Computed values

With DFT (r2SCAN), we obtain for GeSiN2O [Cm] a theoretical E$_g$^dir of 4.534 eV.

Calculations on a (11$\bar{2}$0)-oriented surface of ordered Si$_{0.5}$Ge$_{0.25}$Sn$_{0.25}$ [#156] (slab thickness 8.2 Å, H-passivated) with HSEsol yield a theoretical E$_g$^dir of 2.496 eV.

As measured, bulk CuGaSe2 (chalcopyrite, I-42d) has a band gap of 1.67 eV. Calculations on a (110)-oriented surface of chalcopyrite CGSe (film thickness 5.9 Å) with DFT (PBE) yield a theoretical E$_g$^dir of 0.927 eV.

Calculations on α-CdSO4 [Pmn21] with r²SCANh+D4 yield a theoretical E$_g$^dir of 5.279 eV.

With DFT (PBE), we obtain for a (100)-oriented surface of Si$_3$CGe$_2$ [#44] (film thickness 9.0 Å) (remark: doubtful: the gap is so narrow that the bands may be crossed or inverted) a theoretical E$_g$^dir of 0.186 eV.

Calculations on a nanosheet of WSeTe [#164] (2-layer) with HSE06@PBE yield a theoretical E$_g$^dir of 1.373 eV.

With DFT (PBE), we obtain for a (100)-oriented surface of mercury(II) sulfate [#31] (film thickness 6.6 Å) a theoretical E$_g$^dir of 2.252 eV.

In experiments on bulk GeP (C2/m), the band gap is 0.9 eV. Calculations on a nanosheet of germanium monophosphide [#12] (2-layer) with PBE0@PBE yield a theoretical E$_g$^dir of 2.062 eV.

Calculations on a nanosheet of ordered In$_{0.5}$Ga$_{0.5}$Te [#186] (3-layer) with optB86b-vdW yield a theoretical E$_g$^dir of 0.689 eV.

With PBE0@PBE, we obtain for a nanosheet of MoSTe [#8] (2-layer) a theoretical E$_g$^dir of 2.279 eV.

With HSEsol, we obtain for a (11$\bar{2}$0)-oriented surface of MgSnSSe [#160] (film thickness 5.9 Å) a theoretical E$_g$^dir of 2.576 eV.

Calculations on a sheet of Ge2SeTe [Pmc21] (2 layers) with optB88-vdW (remark: doubtful: the cells may differ in a second way, such as a distortion that only some of them made, so their differences needn't come from the stated change) yield a theoretical E$_g$^dir of 0.691 eV.

With HSE06@PBE, we obtain for a (11$\bar{2}$0)-oriented surface of In$_2$GaP$_3$ [#156] (film thickness 4.1 Å) a theoretical E$_g$^dir of 2.710 eV.

With HSE06@PBE, we obtain for a (010)-oriented surface of Ge$_2$SiN$_4$ [#11] (film thickness 6.0 Å) a theoretical E$_g$^dir of 2.688 eV.

In experiments on AlN (F-43m), the smallest direct gap is 5.93 eV (film, spectroscopic ellipsometry). Calculations on a (10$\bar{1}$0)-oriented surface of layered hexagonal aluminium nitride (film thickness 5.7 Å) with HSE06@PBE yield a theoretical E$_g$^dir of 2.898 eV.

In experiments on Al0.4Ga0.6Sb (alloy, F-43m), the band gap is 1.16 eV (300 K, cast ingot, p-type 8.6e17 to 2.8e18 cm-3, optical). Calculations on the (11-20) surface of Ga3Al2Sb5 [R3m] (8.7 Å film) with LAK yield a theoretical E$_g$^dir of 1.392 eV.

Calculations on a nanosheet of ordered Sb$_2$Se$_{1.5}$Te$_{1.5}$ [#6] (1-layer slab) with PBE+D3(BJ) yield a theoretical E$_g$^dir of 0.949 eV.

With PBE0@PBE, we obtain for a (110)-oriented surface of cubic dirubidium selenide (film thickness 11.5 Å) a theoretical E$_g$^dir of 3.142 eV.

Experiment gives bulk SnO (P4/nmm) a smallest direct gap of 2.5 eV. Calculations on a nanosheet of tin(II) oxide [#31] (4-layer) with hybrid DFT (HSE06) yield a theoretical E$_g$^dir of 2.976 eV.

Calculations on a (110)-oriented surface of Ca$_3$BN$_3$ [#123] (film thickness 10.1 Å) with optB88-vdW yield a theoretical E$_g$^dir of 0.915 eV.

Calculations on a (11$\bar{2}$0)-oriented surface of ordered Ge$_{0.25}$Si$_{0.75}$ [#156] (slab thickness 7.7 Å, H-passivated) with PBE0@PBE yield a theoretical E$_g$^dir of 3.319 eV.

Calculations on MgCdZn$_2$S$_4$ [#156] with DFT (PBEsol) yield a theoretical E$_g$^dir of 1.772 eV.

When SrCd2P2 (P-3m1) is measured, the band gap is 1.29 eV (a direct gap, at 298 K, by photoluminescence, on a powder). Calculations on a (0001)-oriented surface of SrCd$_2$P$_2$ [#164] (film thickness 14.6 Å) with HSE06@PBE yield a theoretical E$_g$^dir of 1.382 eV.

Calculations on a (001)-oriented surface of scheelite-type hafnium germanate (film thickness 8.0 Å) with DFT (PBEsol) yield a theoretical E$_g$^dir of 3.614 eV.

Experimentally, bulk Sb2Se3 (orthorhombic, Pnma) has a smallest direct gap of 1.17 eV (298 K). With r²SCAN+D3(BJ), we obtain for a nanosheet of antimonselite (diantimony triselenide) (1-layer slab) a theoretical E$_g$^dir of 1.318 eV.

Calculations on hexagonal H$_4$NF with HSEsol yield a theoretical E$_g$^dir of 8.205 eV.

With hybrid DFT (HSE06), we obtain for a (110)-oriented surface of CuAsN$_2$ [#122] (film thickness 9.6 Å) a theoretical E$_g$^dir of 0.687 eV.

Experimentally, bulk CdSe (P63mc) has a band gap of 1.7 eV (300 K). Calculations on the (10-10) surface of wurtzite CdSe [P63mc] (18.7 Å film) with HSE06@PBE yield a theoretical E$_g$^dir of 1.750 eV.

Calculations on a (010)-oriented surface of ordered Sn$_{0.5}$Si$_{0.5}$O$_2$ [#65] (film thickness 12.9 Å) with hybrid DFT (HSE06) yield a theoretical E$_g$^dir of 3.239 eV.

In experiments on bulk AlAs (zincblende, F-43m), the smallest direct gap is 3.02 eV (300 K, earlier measurement quoted from literature). Calculations on a (110)-oriented surface of aluminium arsenide (film thickness 8.1 Å) with hybrid DFT (HSE06) yield a theoretical E$_g$^dir of 2.395 eV.

With HSE06+D3(BJ), we obtain for the (100) surface of In3P2Sb [I-4m2] (4.3 Å film) a theoretical E$_g$^dir of 1.789 eV.

Calculations on a nanosheet of ordered InSe$_{0.5}$S$_{0.5}$ [#186] (2-layer) with PBE+D3(BJ) yield a theoretical E$_g$^dir of 1.250 eV.